Relaxed structures from a DFT study of interstitial Ru in Sb2Te3 (R-3m)

They can include metastable forms and reference structures, such as a clean host or a free molecule. Learned potentials proposed many of the starting structures, and made any amorphous part.

A periodic cell (RuSb20Te30), relaxed in r2SCAN+rVV10:
51
Lattice="10.7161 -3.7122 0 -4.2864 2.4748 -10.3073 0 14.8487 0" pbc="T T T"
Te -0.01 2.416 -10.28
Te 4.315 2.471 -10.3
Te 2.177 6.189 -10.301
Te 0.032 9.902 -10.255
Te 2.157 13.584 -10.237
Sb 6.381 8.666 -8.468
Sb 2.177 1.22 -8.37
Sb 6.472 1.19 -8.352
Sb 0.074 4.912 -8.357
Sb 2.11 8.726 -8.352
Sb 4.193 12.398 -8.373
Sb -2.087 8.659 -8.332
Sb -0.054 12.408 -8.339
Sb -2.099 16.045 -8.287
Sb 4.37 4.925 -8.241
Te 4.29 -0.002 -6.652
Te 0.003 7.464 -6.651
Te 2.084 11.171 -6.655
Te -2.122 3.678 -6.632
Te 6.457 3.661 -6.624
Te 2.162 3.75 -6.628
Te 6.377 10.934 -6.584
Te -2.231 11.203 -6.578
Te 0.024 14.866 -6.62
Te 4.416 7.529 -6.519
Ru 6.454 8.665 -5.026
Te 6.53 6.181 -3.825
Te 4.289 9.867 -3.817
Te 8.586 9.884 -3.8
Te 6.442 -1.233 -3.68
Te 0.027 2.414 -3.668
Te 8.608 2.43 -3.684
Te 4.307 2.473 -3.653
Te 2.182 6.132 -3.727
Te 0.065 9.866 -3.698
Te 2.187 13.57 -3.683
Sb 6.451 8.666 -2.224
Sb 8.532 -2.436 -1.956
Sb 6.426 1.281 -1.953
Sb 0.014 4.939 -2.014
Sb 4.287 4.949 -1.98
Sb 8.676 4.943 -1.959
Sb 2.178 8.592 -1.999
Sb 0.058 12.314 -1.994
Sb 4.284 12.411 -2.027
Sb 2.103 1.281 -1.923
Te 0.015 7.398 -0.101
Te 2.142 11.119 -0.068
Te 2.192 3.734 -0.032
Te 8.586 7.414 -0.037
Te 0.009 14.823 -0.017

A periodic cell (RuSb20Te30, charge -2), relaxed in r2SCAN+rVV10 with forces of up to 0.11 eV/Å left:
51
Lattice="10.7161 -3.7122 0 -4.2864 2.4748 -10.3073 0 14.8487 0" pbc="T T T"
Te -0.031 2.457 -10.29
Te 2.141 6.191 -10.294
Te 0.03 9.905 -10.254
Te 2.137 13.639 -10.271
Sb 2.126 1.246 -8.353
Sb 6.443 1.221 -8.371
Sb 0.022 4.953 -8.353
Sb -2.156 8.656 -8.381
Sb 4.305 12.39 -8.361
Sb -2.156 16.114 -8.358
Sb 4.319 4.891 -8.315
Sb 2.115 8.735 -8.315
Sb 0.008 12.436 -8.347
Sb 6.418 8.659 -8.084
Te 4.305 -0.009 -6.66
Te -2.172 3.695 -6.658
Te 2.139 3.726 -6.641
Te 6.443 3.707 -6.629
Te -0.05 7.438 -6.646
Te 2.111 11.173 -6.637
Te -0.004 14.897 -6.624
Te 4.285 7.436 -6.493
Te 6.366 11.137 -6.499
Te -2.132 11.157 -6.511
Ru 6.431 8.648 -5.287
Te 6.466 6.33 -3.803
Te 4.375 9.82 -3.773
Te 8.481 9.802 -3.831
Te 6.432 -1.209 -3.693
Te 0.007 2.443 -3.688
Te 4.327 2.499 -3.671
Te 8.564 2.483 -3.653
Te 2.143 6.136 -3.67
Te 0.042 9.855 -3.661
Te 2.186 13.592 -3.668
Sb 8.545 -2.439 -2.057
Sb 2.116 1.224 -1.984
Sb 6.426 1.25 -1.956
Sb 4.308 4.929 -1.975
Sb 8.533 4.943 -1.984
Sb 2.152 8.607 -1.956
Sb 6.475 8.66 -1.971
Sb 0.018 12.292 -1.983
Sb 0.015 4.966 -1.92
Sb 4.279 12.349 -1.945
Te 2.121 11.135 -0.068
Te 8.572 -0.009 -0.008
Te 2.179 3.73 -0.014
Te 0.003 7.418 -0.044
Te 8.568 7.425 -0.007
Te 0.007 14.842 -0.013

A periodic cell (RuSb20Te30), relaxed in r2SCAN+rVV10 with forces of up to 0.15 eV/Å left:
51
Lattice="10.7161 -3.7122 0 -4.2864 2.4748 -10.3073 0 14.8487 0" pbc="T T T"
Te 0.041 2.498 -10.284
Te 4.294 2.473 -10.264
Te 4.313 9.918 -10.273
Te -2.109 13.591 -10.268
Te 0.033 9.885 -10.227
Te -4.251 17.282 -10.231
Te 2.17 13.644 -10.103
Sb -2.085 8.6 -8.403
Sb 6.39 8.656 -8.358
Sb 2.163 1.26 -8.257
Sb 6.439 1.263 -8.311
Sb 4.303 4.842 -8.341
Sb 0.007 4.928 -8.275
Sb 2.19 8.656 -8.301
Sb 0.006 12.36 -8.283
Sb 4.226 12.456 -8.271
Sb -2.136 16.133 -8.294
Te -2.135 10.983 -6.668
Te 4.284 0.065 -6.551
Te -2.158 3.737 -6.572
Te 6.423 3.702 -6.619
Te 2.141 3.779 -6.556
Te 0.035 7.405 -6.627
Te 4.336 7.42 -6.636
Te 2.123 11.119 -6.589
Te 6.52 11.1 -6.584
Te 0.063 14.885 -6.531
Te -1.63 13.129 -4.346
Ru 7.017 10.719 -3.942
Te 6.413 -1.384 -3.728
Te -0.016 2.386 -3.685
Te 8.57 2.464 -3.659
Te 4.379 10.03 -3.724
Te 4.314 2.5 -3.64
Te 2.175 6.224 -3.638
Te 6.472 6.266 -3.623
Te 0.089 9.821 -3.601
Te 2.202 13.571 -3.625
Sb 8.377 12.13 -2.177
Sb 6.473 8.953 -2.083
Sb -0.066 4.862 -2
Sb 4.283 5.04 -1.965
Sb 8.535 4.997 -1.971
Sb 2.088 1.271 -1.947
Sb 6.374 1.363 -1.905
Sb 0.042 12.331 -1.931
Sb 4.2 12.447 -1.889
Sb 2.058 8.579 -1.807
Te 2.152 3.667 -0.017
Te 6.45 3.713 -0.004
Te 0.011 7.37 -0.012

A periodic cell (RuSb38Te57), relaxed in r2SCAN+rVV10:
96
Lattice="-4.2864 9.8991 -10.3073 -15.0026 3.7122 0 -4.2864 12.3739 10.3073" pbc="T T T"
Sb -17.153 12.245 -8.396
Sb -8.57 12.258 -8.375
Sb -12.873 12.334 -8.34
Te -6.401 10.995 -6.718
Te -14.99 11.102 -6.666
Te -10.691 11.118 -6.655
Te -12.864 14.823 -6.657
Te -4.278 7.42 -6.632
Te -17.139 14.827 -6.641
Te -8.495 14.766 -6.631
Te -5.887 13.199 -4.36
Ru -7.967 14.474 -3.986
Te -10.611 13.795 -3.751
Te -8.674 17.202 -3.695
Te -10.667 6.179 -3.624
Te -6.419 6.18 -3.612
Te -4.247 9.833 -3.606
Te -17.125 9.879 -3.639
Te -12.821 9.889 -3.614
Te -8.54 9.946 -3.602
Te -14.976 13.568 -3.588
Te -17.087 17.286 -3.608
Te -12.873 17.317 -3.604
Sb -6.67 15.865 -2.187
Sb -8.521 12.706 -2.121
Sb -12.793 4.945 -1.963
Sb -8.541 4.912 -1.953
Sb -14.987 8.59 -1.971
Sb -10.656 8.718 -1.981
Sb -19.231 16.057 -1.968
Sb -4.272 4.94 -1.942
Sb -6.441 8.679 -1.927
Sb -17.161 12.323 -1.93
Sb -14.995 16.047 -1.899
Sb -10.823 16.129 -1.869
Sb -17.192 19.782 -1.949
Sb -12.891 19.799 -1.948
Sb -12.98 12.286 -1.806
Sb -8.599 19.875 -1.844
Te -10.703 3.682 0.015
Te -6.397 3.683 0.012
Te -2.107 3.701 0
Te -12.843 7.395 0.018
Te -8.542 7.398 0.049
Te -4.254 7.392 0.032
Te -14.944 11.109 -0.021
Te -6.413 11.163 0.018
Te -17.124 14.809 0.025
Te -12.85 14.809 0.047
Te -19.306 18.523 0.02
Te -14.998 18.536 0.024
Te -10.724 18.52 0.007
Te -17.146 22.247 0.011
Te -12.852 22.239 -0.001
Te -8.564 22.231 -0.029
Te -10.669 11.128 0.067
Te -8.619 14.859 0.132
Te -21.441 22.232 0.052
Sb -6.505 6.185 1.939
Sb -12.685 9.926 1.928
Sb -4.34 9.9 1.925
Sb -17.234 17.317 1.916
Sb -10.766 6.115 1.985
Sb -14.939 6.2 1.994
Sb -17.132 9.857 2.043
Sb -8.553 9.884 1.995
Sb -10.706 13.601 2.046
Sb -6.463 13.592 2
Sb -12.912 17.279 2.033
Sb -8.599 17.287 2.033
Sb -10.735 20.935 1.954
Sb -19.316 20.991 1.959
Sb -15.039 20.983 1.974
Sb -15.021 13.603 2.082
Te -19.284 16.058 3.65
Te -10.663 8.64 3.663
Te -6.408 8.631 3.653
Te -14.932 8.668 3.667
Te -12.852 12.317 3.71
Te -8.547 12.345 3.71
Te -17.133 12.352 3.684
Te -15.013 16.063 3.696
Te -10.717 16.083 3.724
Te -6.417 16.087 3.692
Te -17.141 19.768 3.658
Te -12.858 19.773 3.663
Te -15.041 11.085 6.676
Te -10.733 11.112 6.678
Te -6.42 11.119 6.701
Te -17.159 14.825 6.707
Te -12.869 14.814 6.682
Te -8.577 14.838 6.661
Te -19.267 18.525 6.656
Sb -15.038 13.533 8.345
Sb -10.724 13.599 8.346
Sb -6.441 13.615 8.338

A periodic cell (RuSb20Te30, charge -2), relaxed in r2SCAN+rVV10 with forces of up to 0.13 eV/Å left:
51
Lattice="10.7161 -3.7122 0 -4.2864 2.4748 -10.3073 0 14.8487 0" pbc="T T T"
Te 0.018 2.465 -10.286
Te 4.293 2.45 -10.278
Te 2.151 6.198 -10.279
Te -4.272 9.844 -10.291
Te -2.102 13.603 -10.26
Te 6.445 -1.25 -10.225
Te 0.061 9.91 -10.247
Te 4.33 9.907 -10.211
Te 2.202 13.638 -10.142
Sb 4.338 4.844 -8.395
Sb 6.389 8.635 -8.352
Sb -2.065 8.657 -8.447
Sb 6.42 1.269 -8.291
Sb 0.029 4.918 -8.256
Sb 2.194 8.626 -8.307
Sb 0.026 12.367 -8.298
Sb -2.167 16.11 -8.314
Sb 2.099 1.232 -8.248
Sb 4.228 12.443 -8.238
Te -2.074 10.982 -6.662
Te -2.172 3.723 -6.582
Te 6.437 3.71 -6.631
Te 2.149 3.764 -6.572
Te 0.03 7.389 -6.635
Te 4.32 7.413 -6.63
Te 2.124 11.14 -6.583
Te 6.484 11.098 -6.569
Te 4.261 0.07 -6.53
Te 0.015 14.887 -6.538
Te -1.691 13.115 -4.186
Ru 6.927 10.81 -3.951
Te 6.392 -1.293 -3.731
Te 0.025 2.427 -3.706
Te 6.466 6.177 -3.66
Te 4.3 9.976 -3.745
Te 4.317 2.49 -3.621
Te 8.581 2.471 -3.62
Te 2.184 6.227 -3.631
Te 0.071 9.855 -3.568
Te 2.183 13.561 -3.612
Sb 8.395 12.122 -2.26
Sb 6.539 8.922 -2.217
Sb -0.039 4.874 -1.96
Sb 4.299 5.029 -1.954
Sb 2.083 1.269 -1.946
Sb 6.386 1.297 -1.907
Sb 8.549 4.992 -1.927
Sb 2.154 8.663 -1.902
Sb 0.02 12.38 -1.873
Sb 4.251 12.417 -1.926
Te 2.153 3.653 -0.012

A periodic cell (RuSb38Te57, charge -2), relaxed in r2SCAN+rVV10:
96
Lattice="-4.2864 9.8991 -10.3073 -15.0026 3.7122 0 -4.2864 12.3739 10.3073" pbc="T T T"
Sb -17.155 12.225 -8.437
Sb -12.857 12.35 -8.362
Sb -8.531 12.321 -8.358
Te -4.275 7.426 -6.668
Te -6.382 11.018 -6.725
Te -15 11.096 -6.69
Te -10.696 11.124 -6.667
Te -17.116 14.831 -6.669
Te -12.871 14.811 -6.675
Te -8.507 14.782 -6.651
Te -5.939 13.25 -4.24
Ru -8.098 14.576 -4.003
Te -10.755 13.72 -3.779
Te -8.671 17.307 -3.786
Te -8.521 9.906 -3.677
Te -10.664 6.201 -3.635
Te -6.393 6.201 -3.621
Te -17.115 9.907 -3.617
Te -12.814 9.918 -3.619
Te -4.213 9.867 -3.587
Te -14.962 13.573 -3.59
Te -17.091 17.285 -3.601
Te -12.86 17.322 -3.619
Sb -8.489 12.666 -2.314
Sb -6.64 15.881 -2.344
Sb -8.532 4.936 -1.952
Sb -12.788 4.976 -1.974
Sb -10.619 8.746 -1.986
Sb -17.18 19.793 -1.979
Sb -4.243 4.972 -1.929
Sb -14.942 8.677 -1.931
Sb -6.407 8.68 -1.93
Sb -17.098 12.358 -1.918
Sb -12.816 12.392 -1.893
Sb -19.265 16.073 -1.946
Sb -14.973 16.078 -1.916
Sb -10.757 16.131 -1.948
Sb -12.857 19.83 -1.947
Sb -8.586 19.859 -1.901
Te -10.693 3.69 -0.015
Te -6.398 3.689 0.012
Te -2.114 3.726 0.012
Te -12.818 7.426 -0.006
Te -8.527 7.408 0.023
Te -4.261 7.409 0.033
Te -14.944 11.139 0.027
Te -10.646 11.162 0.011
Te -6.408 11.162 0.022
Te -17.107 14.831 0.031
Te -12.815 14.837 -0.002
Te -19.301 18.546 0.007
Te -10.698 18.512 -0.04
Te -14.984 18.556 0.006
Te -21.43 22.226 0.011
Te -17.138 22.25 -0.006
Te -12.838 22.255 -0.016
Te -8.585 14.848 0.094
Sb -4.344 9.95 1.9
Sb -12.741 9.963 1.871
Sb -17.245 17.35 1.881
Sb -19.311 21.009 1.937
Sb -10.706 20.967 1.923
Sb -10.739 6.131 1.972
Sb -14.91 6.188 1.963
Sb -6.427 6.185 1.958
Sb -17.027 9.908 2.003
Sb -8.574 9.874 1.971
Sb -10.681 13.629 1.977
Sb -6.479 13.609 1.97
Sb -8.595 17.248 1.971
Sb -12.912 17.293 2.007
Sb -15.022 21.013 1.962
Sb -15.007 13.616 2.08
Te -14.893 8.679 3.629
Te -10.674 8.652 3.632
Te -6.405 8.65 3.636
Te -19.277 16.096 3.632
Te -17.134 19.793 3.633
Te -12.839 19.778 3.637
Te -12.818 12.344 3.682
Te -17.099 12.361 3.685
Te -8.555 12.353 3.673
Te -14.985 16.099 3.685
Te -10.702 16.093 3.69
Te -6.416 16.091 3.662
Te -14.976 11.121 6.604
Te -10.707 11.13 6.669
Te -6.401 11.158 6.697
Te -17.144 14.844 6.674
Te -12.845 14.839 6.673
Te -8.549 14.862 6.674
Te -19.256 18.584 6.671
Sb -15.02 13.546 8.312
Sb -10.699 13.62 8.347
Sb -6.395 13.665 8.359
Te -19.266 16.081 10.283

A periodic cell (RuSb20Te30, charge +1, atomic moments summing to 0.7 μB), relaxed in r2SCAN+rVV10 with forces of up to 0.10 eV/Å left:
51
Lattice="10.7161 -3.7122 0 -4.2864 2.4748 -10.3073 0 14.8487 0" pbc="T T T"
Te 0.028 2.501 -10.277
Te -2.14 6.156 -10.304
Te 4.311 9.92 -10.291
Te -2.107 13.586 -10.276
Te -4.249 17.275 -10.25
Te 4.294 2.487 -10.247
Te 0.032 9.885 -10.225
Te 2.162 13.641 -10.136
Sb -2.077 8.588 -8.396
Sb 2.156 1.252 -8.267
Sb 6.434 1.257 -8.327
Sb 4.298 4.83 -8.313
Sb 0.006 4.922 -8.266
Sb 6.375 8.646 -8.336
Sb 2.187 8.664 -8.272
Sb 0.001 12.368 -8.292
Sb 4.211 12.458 -8.276
Sb -2.135 16.143 -8.285
Te -2.154 11.017 -6.658
Te 4.272 0.054 -6.573
Te -2.152 3.736 -6.577
Te 6.435 3.682 -6.619
Te 0.025 7.415 -6.62
Te 4.327 7.437 -6.609
Te 2.118 11.137 -6.577
Te 6.5 11.118 -6.563
Te 2.142 3.772 -6.546
Te 0.037 14.885 -6.546
Te -1.646 13.087 -4.328
Ru 7.032 10.715 -3.954
Te 6.421 -1.396 -3.73
Te -0.005 2.379 -3.698
Te 8.57 2.471 -3.668
Te 4.39 10.045 -3.726
Te 4.313 2.509 -3.634
Te 2.167 6.21 -3.649
Te 6.471 6.263 -3.629
Te 0.105 9.816 -3.608
Te 2.213 13.588 -3.633
Sb 8.411 -2.689 -2.182
Sb 6.446 8.907 -2.088
Sb -0.059 4.875 -2.023
Sb 4.291 5.04 -1.975
Sb 8.542 5.002 -1.972
Sb 2.087 1.26 -1.937
Sb 6.386 1.391 -1.906
Sb 0.089 12.299 -1.923
Sb 4.215 12.457 -1.886
Sb 2.062 8.559 -1.808
Te 6.456 3.714 -0.008
Te 0.008 7.378 -0.018

A periodic cell (RuSb38Te57, charge +1, atomic moments summing to 0.7 μB), relaxed in r2SCAN+rVV10:
96
Lattice="-4.2864 9.8991 -10.3073 -15.0026 3.7122 0 -4.2864 12.3739 10.3073" pbc="T T T"
Sb -8.569 12.236 -8.36
Sb -17.151 12.254 -8.397
Sb -12.873 12.343 -8.354
Te -6.382 11.043 -6.701
Te -14.986 11.108 -6.677
Te -10.69 11.123 -6.658
Te -12.869 14.838 -6.667
Te -4.274 7.417 -6.633
Te -17.139 14.846 -6.642
Te -8.522 14.776 -6.623
Te -5.855 13.244 -4.311
Ru -7.952 14.516 -4.029
Te -17.132 9.874 -3.655
Te -10.579 13.851 -3.749
Te -8.68 17.171 -3.717
Te -10.668 6.217 -3.625
Te -6.422 6.189 -3.612
Te -4.246 9.846 -3.605
Te -12.824 9.92 -3.626
Te -8.536 9.955 -3.623
Te -14.977 13.578 -3.609
Te -17.08 17.287 -3.598
Te -12.865 17.326 -3.611
Sb -8.512 12.689 -2.16
Sb -6.631 15.939 -2.182
Sb -8.534 4.926 -1.951
Sb -12.785 4.989 -1.971
Sb -15.009 8.595 -1.973
Sb -10.668 8.759 -2.005
Sb -17.173 12.313 -1.951
Sb -12.883 19.811 -1.958
Sb -4.276 4.941 -1.946
Sb -6.431 8.679 -1.918
Sb -19.184 16.035 -1.902
Sb -14.977 16.056 -1.919
Sb -17.18 19.783 -1.939
Sb -13.007 12.301 -1.813
Sb -10.816 16.162 -1.828
Sb -8.566 19.94 -1.839
Te -10.704 3.698 0.016
Te -6.395 3.695 0.012
Te -2.103 3.717 -0.008
Te -12.838 7.416 0.009
Te -8.546 7.42 0.049
Te -4.251 7.397 0.02
Te -14.948 11.124 -0.03
Te -6.41 11.166 0.019
Te -17.124 14.818 0.004
Te -12.859 14.828 0.043
Te -19.313 18.53 0.006
Te -14.992 18.549 0.018
Te -10.73 18.56 0.034
Te -21.442 22.249 0.047
Te -17.146 22.259 0.012
Te -12.849 22.255 0.004
Te -10.673 11.152 0.065
Te -8.623 14.866 0.099
Sb -6.551 6.213 1.913
Sb -12.669 9.941 1.902
Sb -4.36 9.912 1.91
Sb -17.237 17.331 1.913
Sb -10.772 6.128 1.988
Sb -14.928 6.244 1.993
Sb -8.559 9.906 2.004
Sb -10.7 13.634 2.025
Sb -6.47 13.607 1.997
Sb -12.914 17.295 2.029
Sb -8.605 17.29 2.019
Sb -10.733 20.941 1.987
Sb -19.319 21.002 1.96
Sb -15.052 20.987 1.965
Sb -17.137 9.881 2.082
Sb -15.006 13.601 2.12
Te -6.418 8.653 3.645
Te -19.295 16.073 3.63
Te -14.941 8.675 3.668
Te -10.671 8.664 3.658
Te -12.842 12.328 3.702
Te -17.144 12.356 3.697
Te -8.556 12.377 3.702
Te -15.023 16.068 3.7
Te -10.714 16.094 3.715
Te -6.416 16.092 3.681
Te -17.149 19.777 3.653
Te -12.873 19.78 3.665
Te -19.264 18.543 6.644
Te -15.042 11.098 6.679
Te -10.732 11.124 6.68
Te -6.412 11.144 6.698
Te -12.874 14.829 6.687
Te -8.586 14.847 6.656
Te -17.15 14.855 6.709
Sb -6.445 13.641 8.33
Sb -15.028 13.56 8.357
Sb -10.725 13.61 8.352
Te -4.281 12.34 10.27

A periodic cell (RuSb20Te30, charge +2, net moment 2 μB), relaxed in HSE06:
51
Lattice="10.7161 -3.7122 0 -4.2864 2.4748 -10.3073 0 14.8487 0" pbc="T T T"
Te -0.012 2.406 -10.276
Te 2.176 6.188 -10.3
Te 0.033 9.881 -10.224
Te 2.164 13.576 -10.203
Sb 6.373 8.673 -8.476
Sb 2.178 1.214 -8.372
Sb 2.068 8.728 -8.394
Sb 4.18 12.392 -8.362
Sb 6.453 1.162 -8.338
Sb 0.068 4.938 -8.339
Sb -2.127 8.645 -8.292
Sb -0.041 12.425 -8.304
Sb -2.082 16.04 -8.301
Sb 4.363 4.929 -8.19
Te 4.294 -0.016 -6.677
Te -2.111 3.677 -6.667
Te -0.011 7.463 -6.665
Te 2.072 11.189 -6.667
Te 6.441 3.642 -6.616
Te 2.173 3.766 -6.635
Te 6.408 10.889 -6.588
Te -2.219 11.19 -6.58
Te 0.03 14.875 -6.637
Te 4.425 7.528 -6.537
Ru 6.471 8.638 -5.03
Te 6.501 6.176 -3.829
Te 4.292 9.87 -3.835
Te 8.609 9.88 -3.813
Te 6.46 -1.201 -3.652
Te 8.597 2.443 -3.66
Te 2.173 6.141 -3.699
Te 0.079 9.841 -3.684
Te 2.192 13.583 -3.667
Te 0.018 2.42 -3.65
Te 4.294 2.487 -3.628
Sb 6.471 8.648 -2.272
Sb 4.315 12.429 -2.066
Sb 8.555 -2.411 -1.959
Sb 6.44 1.304 -1.965
Sb 0.019 4.946 -2.022
Sb 4.27 4.943 -1.953
Sb 8.673 4.945 -1.973
Sb 2.147 8.587 -2.019
Sb 0.064 12.323 -1.976
Sb 2.117 1.258 -1.944
Te 0.014 7.411 -0.124
Te 2.129 11.137 -0.072
Te 8.599 -0.004 -0.001
Te 2.188 3.738 -0.037
Te 8.598 7.406 -0.03
Te 0.006 14.832 -0.027

A periodic cell (RuSb20Te30, charge +1, net moment 1 μB), relaxed in HSE06:
51
Lattice="10.7161 -3.7122 0 -4.2864 2.4748 -10.3073 0 14.8487 0" pbc="T T T"
Te -0.028 2.442 -10.287
Te 2.159 6.205 -10.291
Te 4.284 9.908 -10.294
Te 0.017 9.902 -10.247
Te 2.146 13.613 -10.206
Sb 6.444 1.154 -8.367
Sb 0.059 4.913 -8.402
Sb 4.335 4.883 -8.373
Sb 4.213 12.36 -8.364
Sb -2.108 16.076 -8.359
Sb 2.152 1.228 -8.318
Sb -2.142 8.6 -8.282
Sb 2.106 8.713 -8.343
Sb 0.013 12.444 -8.323
Sb 6.417 8.66 -8.064
Te 4.274 0.025 -6.671
Te -2.136 3.696 -6.706
Te 6.417 3.672 -6.683
Te 2.148 3.759 -6.693
Te -0.029 7.449 -6.672
Te 2.087 11.185 -6.657
Te -0.016 14.902 -6.63
Te 4.277 7.438 -6.52
Te -2.134 11.149 -6.518
Te 6.376 11.134 -6.496
Ru 6.423 8.662 -5.293
Te 8.447 9.778 -3.771
Te 6.436 -1.168 -3.681
Te -0.019 2.428 -3.662
Te 2.137 6.149 -3.679
Te 6.478 6.409 -3.731
Te 4.372 9.837 -3.728
Te 4.272 2.501 -3.646
Te 8.587 2.479 -3.635
Te 0.079 9.853 -3.643
Te 2.161 13.567 -3.65
Sb 8.504 -2.445 -2.095
Sb 2.079 1.234 -1.964
Sb 6.413 1.299 -1.968
Sb 8.688 4.925 -1.953
Sb 4.241 4.981 -2.019
Sb 2.203 8.605 -1.997
Sb 4.274 12.359 -2.02
Sb -0.015 4.969 -1.943
Sb 6.503 8.631 -1.851
Sb 0.071 12.291 -1.949
Te -0.008 7.458 -0.105
Te 2.13 11.137 -0.095
Te 8.562 -0.006 -0.019
Te 2.169 3.765 -0.046
Te 10.698 11.128 -0.025

A periodic cell (RuSb20Te30), relaxed in HSE06 with forces of up to 0.12 eV/Å left:
51
Lattice="10.7161 -3.7122 0 -4.2864 2.4748 -10.3073 0 14.8487 0" pbc="T T T"
Te -0.036 2.427 -10.275
Te 2.152 6.194 -10.302
Te 0.03 9.914 -10.248
Te 2.147 13.598 -10.219
Sb 6.449 1.172 -8.366
Sb 0.079 4.898 -8.397
Sb 4.178 12.376 -8.394
Sb 2.154 1.218 -8.349
Sb 4.352 4.919 -8.318
Sb -2.108 8.636 -8.299
Sb 2.104 8.732 -8.343
Sb -0.048 12.419 -8.339
Sb -2.108 16.061 -8.322
Sb 6.399 8.667 -8.134
Te 4.272 0.014 -6.686
Te -2.135 3.691 -6.694
Te 2.146 3.748 -6.685
Te 6.441 3.69 -6.672
Te -0.022 7.468 -6.68
Te 2.085 11.166 -6.673
Te -0.002 14.882 -6.633
Te 4.324 7.475 -6.495
Te 6.354 11.075 -6.518
Te -2.163 11.185 -6.511
Ru 6.432 8.653 -5.226
Te 6.498 6.332 -3.765
Te 4.372 9.823 -3.777
Te 8.479 9.806 -3.818
Te 6.422 -1.203 -3.652
Te 2.138 6.159 -3.674
Te -0.009 2.43 -3.641
Te 4.279 2.499 -3.629
Te 8.589 2.467 -3.626
Te 0.068 9.866 -3.634
Te 2.162 13.565 -3.631
Sb 8.503 -2.454 -2.035
Sb 6.411 1.293 -1.952
Sb 4.243 4.978 -2.005
Sb 2.212 8.626 -1.978
Sb 6.486 8.642 -2.026
Sb 0.038 12.298 -1.965
Sb 4.246 12.377 -2.006
Sb 2.063 1.276 -1.933
Sb 8.69 4.936 -1.922
Sb -0.014 4.971 -1.95
Te -0.001 7.449 -0.098
Te 2.116 11.124 -0.072
Te 8.572 -0.003 -0.007
Te 2.18 3.764 -0.042
Te 8.572 7.427 0
Te 10.708 11.131 -0.011

A periodic cell (RuSb20Te30, charge -1, net moment 1 μB), relaxed in HSE06:
51
Lattice="10.7161 -3.7122 0 -4.2864 2.4748 -10.3073 0 14.8487 0" pbc="T T T"
Te 0.031 2.474 -10.288
Te 4.314 2.476 -10.268
Te 2.17 6.183 -10.301
Te -2.081 13.589 -10.26
Te 0.051 9.879 -10.228
Te 4.337 9.898 -10.227
Te -4.255 17.283 -10.236
Te 2.202 13.63 -10.114
Sb 4.307 4.8 -8.369
Sb -2.053 8.658 -8.447
Sb 6.386 8.653 -8.356
Sb 2.104 1.237 -8.265
Sb 6.433 1.274 -8.311
Sb 0.012 4.926 -8.281
Sb 2.206 8.653 -8.292
Sb -0.003 12.356 -8.29
Sb 4.21 12.458 -8.281
Sb -2.175 16.111 -8.315
Te 6.426 3.691 -6.664
Te 0.05 7.389 -6.67
Te 4.341 7.422 -6.664
Te -2.08 10.974 -6.684
Te 4.269 0.053 -6.59
Te -2.14 3.73 -6.612
Te 2.16 3.768 -6.6
Te 2.131 11.126 -6.615
Te 6.513 11.087 -6.587
Te 0.055 14.876 -6.578
Te -1.623 13.118 -4.231
Ru 7.009 10.766 -3.946
Te 6.387 -1.317 -3.707
Te 0.007 2.407 -3.66
Te 4.318 10.03 -3.697
Te 4.311 2.484 -3.594
Te 8.576 2.474 -3.603
Te 2.186 6.208 -3.606
Te 6.467 6.224 -3.599
Te 0.076 9.833 -3.553
Te 2.178 13.566 -3.594
Sb 6.486 9.005 -2.163
Sb 8.33 12.116 -2.198
Sb -0.068 4.865 -1.972
Sb 4.294 5.033 -1.959
Sb 2.063 1.292 -1.923
Sb 6.369 1.358 -1.878
Sb 8.53 5.01 -1.946
Sb 0.021 12.36 -1.914
Sb 4.199 12.449 -1.91
Sb 2.075 8.594 -1.827
Te 2.153 3.649 -0.019
Te 0.043 7.384 -0.01

A periodic cell (RuSb20Te30, charge -2), relaxed in HSE06:
51
Lattice="10.7161 -3.7122 0 -4.2864 2.4748 -10.3073 0 14.8487 0" pbc="T T T"
Te -4.274 2.48 -10.296
Te 4.271 2.477 -10.275
Te -2.153 6.205 -10.291
Te 2.126 6.229 -10.279
Te 6.401 6.158 -10.296
Sb 0.121 12.279 -8.458
Sb 6.414 8.584 -8.434
Sb 2.14 1.189 -8.329
Sb 6.463 1.267 -8.268
Sb -0.05 4.946 -8.317
Sb 4.211 4.981 -8.278
Sb -2.162 8.746 -8.269
Sb -2.07 16.095 -8.313
Sb 2.182 8.657 -8.178
Sb 4.361 12.28 -8.233
Ru -2.08 13.498 -8.096
Te 2.062 3.663 -6.652
Te -0.038 7.46 -6.652
Te 4.289 -0.001 -6.644
Te 6.369 3.789 -6.637
Te 6.534 11.125 -6.58
Te -2.183 11.183 -6.557
Te -0.044 14.852 -6.599
Te -2.17 3.984 -6.504
Te 4.127 7.347 -6.487
Te 2.279 11.103 -6.456
Te 6.564 -1.146 -3.697
Te 2.138 6.029 -3.732
Te 6.413 6.168 -3.654
Te 4.253 9.853 -3.718
Te 8.482 9.93 -3.717
Te 4.324 2.449 -3.624
Te 0.036 2.457 -3.619
Te 8.594 2.502 -3.648
Te -0.004 9.923 -3.65
Te 2.175 13.608 -3.627
Sb 8.553 -2.472 -1.96
Sb 4.231 4.938 -1.975
Sb 0.016 4.95 -1.972
Sb 8.548 4.953 -1.973
Sb 2.13 8.651 -1.999
Sb 6.425 8.673 -2
Sb -0.054 12.415 -1.965
Sb 4.367 12.383 -2.044
Sb 2.131 1.236 -1.925
Sb 6.437 1.251 -1.909
Te 2.172 11.16 -0.361
Te 4.314 -0.031 -0.024
Te 4.256 7.415 -0.031
Te 8.558 7.469 -0.015
Te 6.453 11.143 -0.023
